Calculated properties

skutterudite IrSb₃ / DFT (PBE) / volume: 25.9 A^3/atom [lab value: volume = 24.76 Å³/atom (diffraction)]
calcite-type VBO₃ / r2SCAN+U / theoretical E_gap: 1.13 eV
Fe₃Al₂Si₃O₁₂ garnet / r2SCANh / magnetic moment: 0.20 Bohr magnetons per atom
BaMn₂As₂ (I4/mmm, #139) / HSEsol / theoretical E_gap: 0.93 eV [lab value: band gap = 0.86 eV (single crystal, infrared transmission)]
BaV2O6·H2O (P212121) / r2SCANh / C33: 33.3 GPa / C44: 15.5 GPa / C66: 27.9 GPa
Cu6Sn5 (C2/c) / HSE06, corrected for spin-orbit coupling / ΔH_f: -0.02 eV atom⁻¹ [lab value: formation enthalpy = -77.4 kJ/mol, or -0.07293 eV/atom (η', 298 K)]
Cr₂N (P-31m, #162) / rVV10 (remark: in its own antiferromagnetic order) / magnetic moment: 0.00 Bohr magnetons per atom
SeO2 (P42/mbc) / r2SCANh / volume: 15.0 A^3/atom [lab value: volume = 14.75 Å³/atom (286 K, diffraction)]
Lu (P63/mmc) / PBE0 / magnetic moment: 0.67 Bohr magnetons per atom
IrSi₃ (P6₃mc, #186) / HSEsol / magnetic moment: 0.00 Bohr magnetons per atom
FeAl₂O₄ spinel / DFT-LDA / length of lattice vector a: 8.044 Å [lab value: a = 8.15 Å (hercynite, spinel, 298 K, X-ray diffraction)]
spinel Na₂MoO₄ / r2SCAN+D4 / volume: 13.2 A^3/atom [lab value: volume = 13.50 Å³/atom (298 K, diffraction)]
GdScS₃ (Pnma, #62) / PBE+D3 / theoretical E_gap: 1.21 eV [lab value: band gap = 2.1 eV (optical band gap)]
chalcopyrite AgAlSe₂ (I-42d, #122) / B3LYP / length of lattice vector a: 6.101 Å / length of lattice vector c: 11.150 Å [lab value: a = 5.968 Å]
Tl2CeP2S7 (P21/c) / vdW-DF-cx / length of lattice vector a: 9.093 Å / b-axis lattice constant: 6.675 Å / length of lattice vector c: 20.340 Å / angle β between lattice vectors a and c: 107.64 °
SiP₂O₇ (Pa-3, #205) / optB86b-vdW / length of lattice vector a: 7.681 Å [lab value: a = 7.46 Å (cubic high-temperature form, X-ray powder diffraction)]
NaCl-type InTe / BLYP / ΔH_f: -0.31 eV atom⁻¹ [lab value: InTe (I4/mcm): formation enthalpy = -17.2 kcal/mol, or -0.373 eV/atom (298 K)]
alpha-quartz-type GaAsO₄ / DFT-LDA / theoretical E_gap: 3.42 eV
KVO₃ (Pbcm, #57) / B3LYP (remark: of the electrons alone, at long wavelengths) / index of refraction: 1.70 / Δn: 0.0992 [lab value: refractive index = 1.72 (at 589 nm, least principal value), size of the birefringence = 0.142]
LuAg₂ (I4/mmm, #139) / PBE+D3 / length of lattice vector a: 3.612 Å / length of lattice vector c: 9.070 Å [lab value: a = 3.628, c = 9.113 Å (MoSi2 type)]
rock salt NaCl / HSE06+D3 / ΔH_f: -2.10 eV atom⁻¹ [lab value: formation enthalpy = -411.15 kJ/mol (halite, 298 K)]
tetragonal CsO₂ / DFT (PBE) / O spin moment: 0.32 Bohr magnetons
β-pyrochlore RbOs₂O₆ / rev-vdW-DF2 / Os spin moment: 0.00 Bohr magnetons
CuCrO₂ (R-3m, #166) / rev-vdW-DF2 (remark: in its own antiferromagnetic order) / magnetic moment: 0.00 Bohr magnetons per atom